Calculated properties

Within LDA, Ge substituting for As (site 1 of 2) in Ba8AgAs5 (space group I-4) (20% Ge) (remark: doubtful: differences from other cells or methods may come from unequal k-meshes, smearings or other settings) is found to have a largest spin moment on one atom of 0.307 μB.
M'-type GdTaO4 was studied in BEEF-vdW, where its largest spin moment on one atom equals 6.760 μB.
perovskite GdCrO3 was studied in HSE06 (remark: not the ground state), where its largest spin moment on one atom equals 6.933 μB.
PtMn (space group P4/mmm) was studied in TM, where its largest spin moment on one atom equals 3.572 μB. Experiment gives it an ordered moment of 4.3 μB (powder, for Mn, 295 K, neutron diffraction).
The (111) surface of Mn3Ir (space group Pm-3m) (8.2 Å film) was studied in PBEsol+SOC (remark: doubtful: the cells may be in different spin or electronic states, so their differences needn't come from the stated change), where its largest spin moment on one atom equals 0.946 μB.
TaTi2O6 (space group P4_2/mnm) was studied in HSE06, where its largest spin moment on one atom equals 0.379 μB.
Ge_{Si} (next to 6 Fe, 1 Ir and 6 Si) in Fe3IrSi4 (space group R3) (1/16 substitution) was studied in r2SCAN (remark: doubtful: the cells may differ in a second way, such as a distortion that only some of them made, so their differences needn't come from the stated change), where its largest spin moment on one atom equals 1.592 μB.
The (010) surface of Fe2P2O7 (space group C2/m) (11.9 Å film) was studied in HSE06, where its largest spin moment on one atom equals 3.553 μB.
Within TASK, UCoO4 (space group Imma) is found to have a largest spin moment on one atom of 2.727 μB.
Rb2CuF5 (space group P4/mmm) was studied in LDA+U, where its largest spin moment on one atom equals 1.024 μB.
Within mBEEF, Sn_{Bi} in K2ScBiTe4 (space group P2/m) (1/4 substitution) is found to have a largest spin moment on one atom of 0.169 μB.
FeCuO3 (space group R-3) was studied in WC (remark: not the ground state; doubtful: the moment doesn't fit the electron count, so bands are partly filled on this k-mesh), where its largest spin moment on one atom equals 2.043 μB.
A two-dimensional crystal of VTe2 (space group R3m) (1-layer) was studied in rev-vdW-DF2, where its largest spin moment on one atom equals 0.987 μB.
C_{O} (next to 2 Zr) in Ruddlesden-Popper Ba2ZrO4 (space group I4/mmm) (1/20 substitution) was studied in MGGAC (remark: doubtful: differences from other cells or methods may come from unequal k-meshes, smearings or other settings), where its largest spin moment on one atom equals 0.726 μB.
Mn2Zr3S8 (space group C2/m) was studied in r2SCAN, where its largest spin moment on one atom equals 4.372 μB.
The (101) surface of Fe5Co3Pd2 (space group P4/mmm) (10.8 Å film) was studied in PBEsol (remark: doubtful: the result may have an error that comes from the set-up or the analysis), where its largest spin moment on one atom equals 3.051 μB.
NiAlS2 (space group I-42d) was studied in HSE06, where its largest spin moment on one atom equals 0.925 μB.
Sr2RuAlO6 (space group Fm-3m) was studied in SCAN+rVV10 (remark: not the ground state), where its largest spin moment on one atom equals 1.923 μB.
Ba2Cu2CoO2S2 (space group I4/mmm) was studied in r2SCAN, where its largest spin moment on one atom equals 2.421 μB. In experiments on Ba2Cu2CoO2S2 (I4/mmm), the ordered moment is 4.45 μB (for Co, powder neutron diffraction).
Within HSE06, a substitutional vanadium impurity at the manganese site in MnTe2 (space group P-3m1) (1/9 substitution) is found to have a largest spin moment on one atom of 4.033 μB.
Within HISS, a neutral N interstitial in Y2Sc5GaN8 (space group C222) (32-atom cell) (remark: doubtful: the result may have an error that comes from the set-up or the analysis) is found to have a largest spin moment on one atom of 0.270 μB.
BaCoSO (space group P2_1/m) was studied in r2SCAN, where its largest spin moment on one atom equals 2.271 μB. When BaCoSO (orthorhombic, BaZnSO type, Cmcm) is measured, the ordered moment is 3.017 μB (single crystal, for Co, 100 K, neutron Laue diffraction refinement).
Within PBEsol, PuPt(001) surface (space group Cmcm) (4.2 Å slab) (remark: doubtful: differences from other cells or methods may come from unequal k-meshes, smearings or other settings) is found to have a largest spin moment on one atom of 4.873 μB.
Neutral Sb_{I} in KMnSbI6 (space group P312) (cell size N_atoms = 27) was studied in r2SCAN, where its largest spin moment on one atom equals 4.441 μB.
KCr5S8 (space group C2/m) was studied in PBEsol (remark: not the ground state), where its largest spin moment on one atom equals 2.760 μB.
Within r2SCAN+rVV10, AgNiSO4F (space group P-1) is found to have a largest spin moment on one atom of 1.720 μB.
Within r2SCAN+rVV10, neutral V_{Ni} (site 1 of 3) in MnFe2CoNi8 (space group P4/mmm) (cell size N_atoms = 48) is found to have a largest spin moment on one atom of 3.613 μB.
Within EV93, FeCuSbAsO6 (space group R3) is found to have a largest spin moment on one atom of 1.877 μB.
Mn2Cr3AlSe8 (space group R-3m) was studied in PBEsol, where its largest spin moment on one atom equals 4.114 μB.
A two-dimensional crystal of MgMoF6 (space group C2/m) (2L) was studied in HSE03, where its largest spin moment on one atom equals 1.273 μB.
VAlO3(100) surface (space group P2_1/m) (4.9 Å slab) was studied in r2SCAN (remark: not the ground state), where its largest spin moment on one atom equals 1.443 μB.
Within LDA, DyTlSe2 (space group R-3m) is found to have a largest spin moment on one atom of 5.004 μB.